DFT results

Ba2ZrTiO6 (barium zirconium titanium oxide) [#99] by HSEsol => calculated maximum gap around the Fermi energy 3.982 eV, calculated occupied-unoccupied gap 3.982 eV; vs experimental value: Ba2ZrTiO6 (alloy, Pm-3m): band gap 3.3 eV (diffuse reflectance)
CoAl2O4 spinel, Au_Co, sublattice concentration 1/4 by DFT (PBEsol) (remark: doubtful: the moment doesn't fit the electron count, so bands are partly filled on this k-mesh) => calculated maximum gap around the Fermi energy 0.637 eV, calculated occupied-unoccupied gap 0.000 eV; vs experimental value: CoAl2O4 (Fd-3m): band gap 3.9 eV (powder, nanostructure, diffuse reflectance)
Ga2AlP2As [#156], S_P (next to 1 Al and 3 Ga), sublattice concentration 1/8 by DFT (PBEsol) => calculated maximum gap around the Fermi energy 0.873 eV, calculated occupied-unoccupied gap 0.000 eV
defect chalcopyrite HgGa2Se4, S_Se, sublattice concentration 1/20 by HSE06@PBE => calculated maximum gap around the Fermi energy 1.804 eV, calculated occupied-unoccupied gap 1.804 eV; vs experimental value: undoped HgGa2Se4 (I-4): band gap 1.95 eV
CaCrF4 (calcium chromium fluoride) [#140] by hybrid DFT (HSE06) => calculated maximum gap around the Fermi energy 4.494 eV, calculated occupied-unoccupied gap 4.494 eV, maximum site-projected spin moment 3.726 Bohr magnetons
NaSrAs [P-62m], neutral Sr vacancy, 27-atom cell by DFT (PBEsol) (remark: doubtful: the moment doesn't fit the electron count, so bands are partly filled on this k-mesh) => calculated maximum gap around the Fermi energy 0.958 eV, calculated occupied-unoccupied gap 0.000 eV
LaYAl2O6 [R32] by r²SCAN+rVV10 => calculated maximum gap around the Fermi energy 5.032 eV, calculated occupied-unoccupied gap 5.032 eV
Cu2GaAlS4 (copper gallium aluminum sulfide) [#82] by PBEsol+D3 => calculated maximum gap around the Fermi energy 1.062 eV, calculated occupied-unoccupied gap 1.062 eV
WMoSe3Te [#156], W_Te×, 24-atom host supercell by rev-vdW-DF2 => calculated maximum gap around the Fermi energy 0.300 eV, calculated occupied-unoccupied gap 0.000 eV
ordered Hf0.75Zr0.25O2 [#121] by PBE0 => calculated maximum gap around the Fermi energy 6.869 eV, calculated occupied-unoccupied gap 6.869 eV
ordered Sc0.5Al0.5N [#8], Sr_Sc (site 2 of 3), 16.7% Sr substitution by DFT (PBEsol) => calculated maximum gap around the Fermi energy 2.568 eV, calculated occupied-unoccupied gap 0.000 eV
SiGe [Pmma], neutral Si-on-Ge antisite, 32-atom cell by rSCAN => calculated maximum gap around the Fermi energy 0.604 eV, calculated occupied-unoccupied gap 0.604 eV; vs experimental value: Si0.5Ge0.5 (alloy, amorphous): optical gap 1.43 eV (film, hydrogenated a-Si,Ge:H, about 50 at.% Ge, magnetron sputtered, Tauc plot)
Cs2SnBrI5 [#107], Nb_Sn, sublattice concentration 1/4 by PBE0 (remark: doubtful) => calculated maximum gap around the Fermi energy 1.536 eV; vs experimental value: Cs2SnBrI5 (alloy, Fm-3m): optical gap 1.38 eV (film, UV-vis-NIR absorption edge)
ordered ZnS0.5Se0.5 [#115], In_Zn (next to 4 S), sublattice concentration 1/16 by vdW-DF2 => calculated maximum gap around the Fermi energy 1.342 eV, calculated occupied-unoccupied gap 0.000 eV
ZrSn2S5Se [#156], As_Se, sublattice concentration 1/4 by PBE0 (remark: doubtful) => calculated maximum gap around the Fermi energy 0.255 eV, total spin moment m_s of the cell 1 Bohr magnetons, maximum site-projected spin moment 0.260 Bohr magnetons
LuGaO3 (lutetium gallium oxide) [#12], Ga_i×, 30-atom host supercell by DFT (PBE) => calculated maximum gap around the Fermi energy 1.611 eV, calculated occupied-unoccupied gap 0.000 eV
monoclinic NaOH [#11] by HSE06@PBE => calculated maximum gap around the Fermi energy 4.861 eV, calculated occupied-unoccupied gap 4.861 eV
BiSb3SeTe5 [#8], Sb_Te× (site 2 of 5), 30-atom host supercell by PBE+D3(BJ) => calculated maximum gap around the Fermi energy 0.205 eV
quartz-type BeF2 [#152], V_F×, 27-atom host supercell by HSE06@PBE => calculated maximum gap around the Fermi energy 6.215 eV, calculated occupied-unoccupied gap 2.837 eV, total spin moment m_s of the cell 1 Bohr magnetons, maximum site-projected spin moment 0.066 Bohr magnetons
CuPt-type In0.5Ga0.5As, In_As× (next to 1 Ga and 3 In), 28-atom host supercell by DFT (r2SCAN) => calculated maximum gap around the Fermi energy 0.298 eV, calculated occupied-unoccupied gap 0.000 eV; vs experimental value: undoped In0.5Ga0.5As (alloy, F-43m): band gap 0.81 eV
cubic antiperovskite Na3OCl by DFT (PBE) => calculated maximum gap around the Fermi energy 2.212 eV, calculated occupied-unoccupied gap 2.212 eV
Cd3Al2SnO8 (cadmium aluminum tin oxide) [#8] by DFT (r2SCAN) => calculated maximum gap around the Fermi energy 1.413 eV, calculated occupied-unoccupied gap 1.413 eV
ZrCl4 [P-1], S substituting for Cl (2-fold site), 1 in 24 by HSE06@PBE => calculated maximum gap around the Fermi energy 2.481 eV, calculated occupied-unoccupied gap 2.011 eV, total spin moment m_s of the cell 1 Bohr magnetons, maximum site-projected spin moment 0.423 Bohr magnetons
GeSi2N4 [#9], V_N× (site 4 of 4), 28-atom host supercell by DFT (PBEsol) => calculated maximum gap around the Fermi energy 1.218 eV, calculated occupied-unoccupied gap 0.136 eV